Calculations on intermetallic Mo3Co4Ni5 (#123) (ε = -2.25% along [110], all other strain components zero) with PET-OMat-S (machine-learned potential) yield a total energy per atom referenced to zero strain of 7.392 meV per atom and a tension-positive uniaxial stress of -9.298 GPa.
With LDA, we obtain for antiperovskite Ba3SnO (Pm-3m) (+3.6% biaxial strain in the (110) plane, other dimensions held) a total energy per atom referenced to zero strain of 23.28 meV per atom and an avg. in-plane stress (+ = tension) of 3.346 GPa.
Calculations on intermetallic TiMo2Al2 (#127) with r²SCAN yield a ΔHf of -0.28 eV/atom.
Calculations on Ir3NiGe4 (iridium nickel germanide) (#6) with PBEsol yield an atomic volume of 14.9 A^3/atom.
With HSE06, we obtain for Sr2CdZnO2S2 (P3m1) (on the lattice of Ba2CdZnO2S2) a computed band gap Eg of 2.90 eV.
With rev-vdW-DF2, we obtain for Ti4SnS10 (titanium tin sulfide) (#12) (lattice fixed to that of Hf4SnS10) a computed band gap Eg of 0.36 eV.
With PBEsol, we obtain for ordered Cd0.25Zn0.75Te (#121) a G_VRH of 20.93 GPa, a Young's modulus E in the Hill approximation of 54.83 GPa, a C11 of 65.87 GPa, a C12 of 39.20 GPa and a C13 of 39.06 GPa.
Calculations on Ti2S3 (titanium sulfide) (#148) (uniaxially strained by +1.5% along [11-20]) with PBEsol yield a DOS within ~0.2 eV of EF of 0.577 states/eV per atom, a total energy per atom referenced to zero strain of 1.771 meV per atom and a tension-positive uniaxial stress of 2.127 GPa.
Calculations on Cd4Pb3S6Se (#160) with r²SCAN yield a mass density of 5.382 g/cm3, a mean nearest-neighbour (NN) spacing of 2.634 Å, a lattice constant a of 4.207 Å, a unit-cell parameter c of 81.06 Å and an average distance from the Pb site to its 4 nearest neighbors of 2.885 Å.
With rev-vdW-DF2, we obtain for Mo2VSe4Te2 (#156) an atomic volume of 22.5 A^3/atom.
Calculations on intermetallic URhGa5 (#123) (ε = +2.4% along [100], all other strain components zero) with r²SCAN yield a computed band gap Eg of 0.00 eV.
With PBEsol+DMFT, we obtain for intermetallic Mn3Ga (#194) (at p = 6 GPa) (remark: not the ground state) a largest long-lived d-shell local moment in the paramagnetic state of 1.331 Bohr magnetons, a maximum instantaneous local moment of a d shell of 2.333 Bohr magnetons and a ratio of the quasiparticle effective mass to the band mass of 2.986.
Calculations on alpha-MoO3 (#62) with M06-2X yield a computed band gap Eg of 6.15 eV. As measured, MoO3 (Pnma) has a band gap of 3.2 eV (orthorhombic alpha-MoO3).
Calculations on Al3B3N5As (#8) with r2SCAN+rVV10 yield a computed band gap Eg of 0.00 eV.
Calculations on ordered Ge0.5Si0.5O2 (#109) (biaxially strained by -3% in the (001) plane) with GW (G₀W₀@PBE) yield a computed min. direct gap of 6.181 eV.
Calculations on In5AlP6 (indium aluminum phosphide) (#6) (biaxially strained by +1.5% in the (010) plane) with r²SCAN yield an atomic volume of 25.3 A^3/atom.